HgBr₂ (space group P3m1, trigonal), using the CdBr₂ cell parameters by r2SCAN+rVV10 (remark: without LO-TO splitting) => highest phonon wavenumber at q = 0 (without LO–TO splitting) 156 cm-1
Mn₂CSb (space group P6₃/mmc, hexagonal) by SevenNet-0 (machine-learned potential) (remark: doubtful: it relaxed to a cell whose proportions differ from the given one's by over 8%) => bulk modulus B_0 136 GPa
Bi4As2Se3S (space group Cm) by r²SCAN (remark: doubtful) => average electron effective mass 0.19 m_0
Na2SrPbI6 (space group R3) by PBEsol+D3 => bulk modulus B_0 18 GPa
Zr₃AlC₂ MAX phase by HSE => calculated energy band gap 0.0 eV
GaAl₃N₄ (space group P3m1, trigonal), at p = 10 GPa by GGA-PBEsol => wavenumber of the lowest-lying optical phonon at the Brillouin zone centre (negative if imaginary) 128.8 cm-1, directionally averaged lattice thermal conductivity κ_L at 300 K 173.1 W/m·K, lattice thermal conductivity κ_⊥ (normal to c) at 300 K 213.3 W/m·K, lattice thermal conductivity parallel to c (300 K) 92.83 W/m·K, isotopically pure lattice thermal conductivity κ_pure at 300 K, averaged over x, y and z 180.9 W/m·K
Y₂Ru₂Zn (space group Immm, orthorhombic) by HSEsol (remark: without LO-TO splitting) => highest phonon wavenumber at q = 0 (without LO–TO splitting) 216 cm-1
SrAgSi3 (space group I4mm), +1.2% biaxial strain in the (110) plane by r²SCAN (remark: without LO-TO splitting) => highest phonon wavenumber at q = 0 (without LO–TO splitting) 347 cm-1
V6C3N2 (space group C2/m) by GGA-PBEsol (remark: without LO-TO splitting) => highest phonon wavenumber at q = 0 (without LO–TO splitting) 833 cm-1
Ta₃Ti₃N₄ (space group P4mm, tetragonal) by PET-OMat-S (machine-learned potential) => heat of formation -1.1 eV atom⁻¹
K2NiF4-type Ca₂SiO₄ (space group I4/mmm, tetragonal), under biaxial strain of -1% in the (100) plane by PET-OMat-S (machine-learned potential) => E(ε) − E(0) 2.026 meV per atom, average in-plane normal stress (+ tensile, − compressive) -3.004 GPa
Hf₂ZrTiSe₈ (space group P3m1, trigonal) by r2SCAN+D3(BJ) => heat of formation -1.5 eV atom⁻¹
Mg₂ZnCd₂S₅ (space group Imm2, orthorhombic) by r²SCAN => density 3.599 g/cc, mean NN distance 2.423 Å, length of lattice vector a 4.013 Å, unit-cell parameter b 20.09 Å, unit-cell edge length c 5.714 Å, avg. distance from Zn to its 4 NNs 2.357 Å
KGaTe₂ (space group I-42d, tetragonal) by PET-OMat-S+D3(BJ) (machine-learned potential) => volume 35 Å3/atom
W3MoSe8 (space group P-6m2), on the lattice of W3MoS8 by MN12-SX => calculated direct band gap 2.121 eV
half-Heusler TiPtGe (space group F-43m) by HSE => calculated energy band gap 1.7 eV
InGa₃P₃As (space group Amm2, orthorhombic) by GGA-PBEsol => volume 22 Å3/atom
PdCu₂Sn₂ (space group P-6m2, hexagonal) by AM05 => average DOS within approximately ±0.2 eV of the Fermi level 0.273 states/eV per atom
V2MoIr (space group P4/mmm) by MACE-MPA-0 (machine-learned potential) => elastic stiffness constant C44 94.67 GPa, Poisson's ratio (Voigt–Reuss–Hill average) 0.327, longitudinal sound velocity v_l (polycrystalline) 5.653 km s⁻¹, transverse acoustic velocity v_T in polycrystalline form 2.864 km s⁻¹, elastic Debye temperature θ_D 394.2 K
LiLaSTe (space group P3m1) by r²SCAN (remark: doubtful: two programs disagree under PBEsol) => average electron effective mass 1.04 m_0
Ti₃Ir₂Pt (space group P4/mmm, tetragonal), under biaxial strain of -1.2% in the (001) plane by r²SCAN => wavenumber of the lowest-lying optical phonon at the Brillouin zone centre (negative if imaginary) 65.25 cm-1
In2Ti2O7 (space group C2/m), -1% biaxial strain in the (001) plane by CAM-B3LYP+SOC (remark: without LO-TO splitting) => highest phonon wavenumber at q = 0 (without LO–TO splitting) 915 cm-1
MnCo3Ga4 (space group P4/mmm) by HISS => calculated energy band gap 0.0 eV
Ti₃Ir₂CoAl₃ (space group P-62m, hexagonal) by optB88-vdW => heat of formation -0.8 eV atom⁻¹
Y₂O₂Se (space group P-3m1, trigonal), biaxially strained by +3.6% in the (0001) plane, cell otherwise fixed by r²SCAN => mean NN distance 2.406 Å, shortest O–X distance (X in the first shell) 2.246 Å, longest O–X distance (X = first-shell neighbor) 2.359 Å
Mo₄Se₇S (space group Cm, monoclinic) by r2SCAN+rVV10 => heat of formation -0.7 eV atom⁻¹
niningerite (MgS) by PET-OMAD-S+D3(BJ) (machine-learned potential) => volume 17 Å3/atom; vs expt.: volume = 17.61 Å³/atom (diffraction)
epsilon-Cu₃Sn (space group Pmmn, orthorhombic), under biaxial strain of +1.6% in the (001) plane by HSE => average DOS within approximately ±0.2 eV of the Fermi level 0.195 states/eV per atom, E(ε) − E(0) 2.697 meV per atom, average in-plane normal stress (+ tensile, − compressive) 1.984 GPa
MgCd3SeTe3 (space group Cm) by GGA-PBEsol => harmonic average of the effective mass of holes over crystal directions 0.256 m_0, Voigt–Reuss–Hill shear modulus 13.05 GPa, VRH Young's modulus 35.44 GPa, Poisson's ratio (Voigt–Reuss–Hill average) 0.358, longitudinal sound velocity v_l (polycrystalline) 3.346 km s⁻¹, transverse acoustic velocity v_T in polycrystalline form 1.572 km s⁻¹
VWNbC₃ (space group Imm2, orthorhombic) by GGA-PBEsol => average DOS within approximately ±0.2 eV of the Fermi level 0.499 states/eV per atom, Voigt–Reuss–Hill shear modulus 210.7 GPa, VRH Young's modulus 524.4 GPa, ħω_p (directional average) 6.762 eV, orientation-averaged ρλ product 6.579 10⁻¹⁶ Ω m², Poisson's ratio (Voigt–Reuss–Hill average) 0.245
Ca₂Ru (space group Fm-3m, cubic) by DFT-LDA => volume 25 Å3/atom
Cu₃TaS₃Te (space group R3m, rhombohedral) by r²SCAN => average electron effective mass 1.16 m_0